First-principles data

Sr2PH (P4/mmm) was studied in PET-MAD-S 1.6 (machine-learned potential), where its formation energy from the elements equals -0.98 eV atom⁻¹.
ordered InAs0.5Sb0.5 (P-4m2) was studied in PET-OMat-S (machine-learned potential), where its formation energy from the elements equals -0.16 eV atom⁻¹.
Within PBE0@PBE, BaSrCaMgSi2O8 (P3m1) is found to have a calculated VBM–CBM gap of 7.21 eV.
Within PBE+D3(BJ), TaMo3S6Se2 (Imm2) is found to have a maximum distance from S to its first-shell neighbors of 2.445 Å.
Within r²SCAN, HfZr3S8 (R-3m) (at 7.5 GPa) is found to have a N(E) within ~0.4 eV of EF of 0.144 states/eV per atom.
Within MACE-MPA-0 (machine-learned potential), PbVCO (P3m1) (+0.75% shear strain between [1-100] and [0001]) is found to have a strain energy per atom of 0.020 meV atom⁻¹ and a shearing stress of 0.035 GPa.
ZnSe (P4/nmm) (+3% biaxial strain in the (001) plane, other dimensions held) was studied in PBEsol+D3(BJ)-ATM, where its strain energy per atom equals 12.66 meV atom⁻¹ and its mean biaxial stress (tension positive) equals 3.111 GPa.
LaRh2As2 (P4/nmm) (+1.5% biaxial strain in the (001) plane) was studied in PW91, where its calculated VBM–CBM gap equals 0.00 eV. Experimentally, unstrained LaRh2As2 (tetragonal CaBe2Ge2-type, P4/nmm) has a band gap of 0 eV (metallic, no gap).
Within r²SCAN, TiCo (Pm-3m) (+1.5% biaxial strain in the (001) plane, other dimensions held) is found to have a lowest optical phonon frequency at Γ (imaginary shown as negative) of 231.8 cm^-1.
Within optB88-vdW, Mo4Ag (Fmmm) (+3% uniaxial strain along [010]) is found to have a N(E) within ~0.2 eV of EF of 0.692 states/eV per atom.
ordered Hf0.5Zr0.5SnO4 (P-4m2) was studied in LAK (remark: doubtful), where its hole effective mass (harmonic mean over directions) equals 2.126 m0.
ilmenite-type LiAsO3 (R-3) (-0.8% biaxial strain in the (0001) plane) was studied in GGA-PBEsol, where its lowest optical phonon frequency at Γ (imaginary shown as negative) equals 201.2 cm^-1, its mean high-frequency relative permittivity equals 3.587, its long-wavelength refractive index n∞ averaged over polarisation directions equals 1.894 and its refractive index difference ne − no equals -0.216.
Within r²SCAN, ScHfCu2 (P4/mmm) (+1% uniaxial strain along [100]) is found to have a N(E) within ~0.2 eV of EF of 0.944 states/eV per atom, a strain energy per atom of 0.426 meV atom⁻¹ and a uniaxial normal stress (compression negative) of 0.753 GPa.
MgZnO2 (P-3m1) was studied in LDA, where its hole effective mass (harmonic mean over directions) equals 1.208 m0.
Cs4I3Br (Im-3m) (at 1.5 GPa) was studied in GGA-PBE, where its calculated smallest valence-to-conduction band gap at the same k-point equals 4.056 eV.
ordered ScIn0.5Ga0.5O3 (R3) (+1.5% biaxial strain in the (0001) plane, other dimensions held) was studied in r²SCAN, where its strain energy per atom equals 7.278 meV atom⁻¹ and its mean biaxial stress (tension positive) equals 6.916 GPa.
RuAg (P63/mmc) was studied in LDA, where its cell volume per atom equals 14.5 Å3/atom.
Within GGA-PBE, EuCaMn4P4 (P2/m) is found to have an a of 6.579 Å, a b-axis length of 3.801 Å, a unit cell dimension c of 6.799 Å, a volumetric mass density of 5.232 g/cc, a mean nearest-neighbor separation of 2.398 Å and a conventional unit cell angle β of 90.04 °.
cubic PbZrO3 (Pm-3m) was studied in r2SCAN+rVV10, where its electron effective mass m* equals 0.28 m0.
Within rSCAN, CoFe (Pm-3m) is found to have a magnetic moment of 2.41 μB/atom. When it is measured, the saturation moment per atom is 2.35 μB (CuZn type, 0 K, ordered state).
Within GGA-PBE, NaSbF4 (R-3m) is found to have a formation energy from the elements of -2.43 eV atom⁻¹.
Within LDA, BaSnZr2O6 (Pmm2) is found to have a cell volume per atom of 14.0 Å3/atom.
TlGaSeTe (Fmmm) (-0.8% uniaxial strain along [100]) was studied in PET-OMAD-S (machine-learned potential), where its strain energy per atom equals 0.349 meV atom⁻¹ and its uniaxial normal stress (compression negative) equals -0.496 GPa.
Within GGA-PBEsol, Ni4Cd3Si3 (Pm) (+0.8% biaxial strain in the (100) plane) (remark: doubtful) is found to have a strain energy per atom of 0.931 meV atom⁻¹.
Within GGA-PBE, Mg2NbO4 (Imma) is found to have a volumetric mass density of 4.237 g/cc, a mean nearest-neighbor separation of 2.006 Å, an a of 5.854 Å, a b-axis length of 6.285 Å, a unit cell dimension c of 8.756 Å and a Nb-site bond length averaged over the 6 nearest neighbours of 2.084 Å.
Within WC, Cd3HgTe2Se2 (Pm) (remark: doubtful: it includes the strain energy of another functional's geometry) is found to have a formation energy from the elements of -0.37 eV atom⁻¹.
ordered TiSe0.5S0.5 (Imm2) (-0.75% biaxial strain in the (100) plane) was studied in r2SCAN+SOC (remark: doubtful), where its N(E) within ~0.2 eV of EF equals 0.173 states/eV per atom.
ordered CdS0.75Te0.25 (Cm) was studied in LDA, where its electron effective mass m* equals 0.09 m0.
Within SevenNet-0 (machine-learned potential), Th2S3-type Ti2O3 (+2% biaxial strain in the (001) plane) is found to have a strain energy per atom of 6.794 meV atom⁻¹ and a mean biaxial stress (tension positive) of 5.708 GPa.
ordered Sc2IrIn0.5Al0.5 (Pmmm) was studied in PET-OMat-S (machine-learned potential), where its lowest optical phonon frequency at Γ (imaginary shown as negative) equals 51.25 cm^-1.
Within GGA-PBEsol, GaPNSb (P3m1) is found to have a formation energy from the elements of -0.01 eV atom⁻¹.
Within GGA-PBE, PtPdSi2 (P21/m) (+1.2% uniaxial strain along [001]) is found to have a N(E) within ~0.2 eV of EF of 0.264 states/eV per atom.